Computed values

Formula & Space group & System & Functional & Result & experimental value \\
\hline
Pd & Fm-3m & - & LDA & volume 14.1 Å³/atom & volume = 14.75 Å³/atom (diffraction) \\
InGa2Se3 & P3m1 & neutral Ga vacancy (site 1 of 4), 36-atom cell, from the pure elements & PBE+D3(BJ) & defect formation energy 2.67 eV & - \\